Calculated properties

Nb2ZrC3 (P-3m1); PET-MAD-S 1.6 (machine-learned potential); volume: 11.8 Å³/atom
anti-CdCl2-type dicesium oxide (R-3m), P = 4.5 GPa; PET-OMAD-S (machine-learned potential); shear modulus (Hill average): 7.12 GPa; Young's modulus (Hill average): 19.86 GPa; elastic constant C11: 63.16 GPa; elastic constant C12: 34.93 GPa; elastic constant C13: 18.33 GPa; elastic constant C33: 36.07 GPa
cubic Ca3AsCl3 (Pm-3m), at the lattice parameters of Ca3PCl3; LDA; shear modulus (Hill average): 31.74 GPa; Young's modulus (Hill average): 79.02 GPa; elastic constant C11: 126.8 GPa; elastic constant C12: 14.05 GPa; elastic constant C44: 21.18 GPa
orthorhombic Ta2NbCN2 (Amm2); PET-OMat-S (machine-learned potential); volume: 11.8 Å³/atom
face-centered cubic titanium; PBEsol; elastic constant C44: 60.59 GPa; Drude plasma energy (mean over directions): 6.023 eV; resistivity times mean free path, ρλ (mean over directions): 5.262 10⁻¹⁶ Ω m²; Poisson's ratio (Hill average): 0.355; longitudinal speed of sound in a polycrystal: 5.875 km/s; transverse speed of sound in a polycrystal: 2.782 km/s [experiment: Ti (P63/mmc): plasma energy = 2.52 eV (Drude fit by eye to infrared optical constants), longitudinal speed of sound = 6130 m/s (293 K); Ti (hcp, P63/mmc): Poisson's ratio = 0.34; Ti (phase not stated): transverse speed of sound = 3125 m/s, or 3.125 km/s (polycrystal, 293 K, isotropic, unbounded solid)]
half-Heusler HfPdSn (F-43m); r2SCAN; volume: 21.1 Å³/atom [experiment: volume = 20.83 Å³/atom (diffraction)]
rock salt strontium monosulfide; SCAN; calculated band gap: 2.89 eV [experiment: band gap = 4.3 eV (rock salt, indirect)]
tetragonal Pt5AlP (P4/mmm); optB88-vdW; density of states within about 0.2 eV of the Fermi level: 0.148 states/eV per atom
trigonal InScN2 (P3m1); PBE; volume: 15.4 Å³/atom
cubic elemental barium (Ba) (Im-3m); PBE; density of states within about 0.2 eV of the Fermi level: 1.268 states/eV per atom; mean Fermi velocity: 3.726 10⁵ m/s; shear modulus (Hill average): 5.72 GPa; Young's modulus (Hill average): 14.12 GPa; elastic constant C11: 11.85 GPa; elastic constant C12: 7.30 GPa [experiment: shear modulus = 4.9 GPa (bcc), Young's modulus = 12.65 GPa (bcc), C11 = 12.6 GPa (single crystal), C12 = 8 GPa (single crystal)]
B1 barium monoselenide, P = 6 GPa; PBEsol; bulk modulus: 66 GPa [experiment: BaSe (Fm-3m) at ambient pressure: bulk modulus = 41.5 GPa]
cubic cadmium(II) telluride; PBEsol; longitudinal speed of sound in a polycrystal: 3.210 km/s; transverse speed of sound in a polycrystal: 1.544 km/s; elastic Debye temperature: 159.2 K [experiment: longitudinal speed of sound = 3.35 km/s (zincblende), transverse speed of sound = 1.7 km/s (zincblende, 300 K), Debye temperature = 160 K (zincblende, calorimetric, low-temperature limit)]
zinc-blende BeSe (F-43m), +1.5% uniaxial strain along [111]; GW (G₀W₀@PBE); calculated band gap: 3.71 eV [experiment: unstrained BeSe (F-43m): band gap = 4.0 eV]
rhombohedral SrHgO2 (R-3m), +1.5% equibiaxial strain in (0001); MACE-MPA-0 (machine-learned potential); volume: 21.7 Å³/atom [experiment: unstrained SrHgO2 (P3221): volume = 20.14 Å³/atom (diffraction)]
ilmenite-type magnesium titanium trioxide, P = 2.5 GPa; PBEsol; shear modulus (Hill average): 92.19 GPa; Young's modulus (Hill average): 237.2 GPa; elastic constant C11: 344.5 GPa; elastic constant C12: 154.9 GPa; elastic constant C13: 102.8 GPa
hexagonal rhenium diboride, -1% strain applied along the [0001] axis; PBEsol; lattice constant a: 2.896 Å; lattice constant c: 7.375 Å; density: 12.89 g/cm³; mean distance to the nearest neighbour: 1.946 Å; shortest distance from B to its first shell of neighbours: 1.819 Å; longest distance from B to its first shell of neighbours: 1.819 Å [experiment: unstrained ReB2 (hexagonal ReB2 type, P63/mmc): a = 2.901, c = 7.482 Å (powder X-ray diffraction); unstrained ReB2 (hexagonal, P63/mmc): density = 12.68 g/cm³ (theoretical density from lattice)]